When Ag2ZnSiS4 (Pc) is calculated with G0W0 with spin-orbit coupling, the calculated band gap is 3.1 eV. In the lab, it shows an optical gap of 3.28 eV. We ran HSE06 on PbBi2Nb2O9 (Cmc21) and found that its calculated band gap is 3.5 eV. In the lab, it shows an optical gap of 2.88 eV (at an unstated temperature, by diffuse reflectance, on a powder). When LaSbO4 (Pbcn, No. 60) is calculated with HSE06, the calculated band gap is 5.0 eV. When AgIn2SbTe2 (I-4m2, No. 119) is calculated with HSE06, the calculated band gap is 0.5 eV.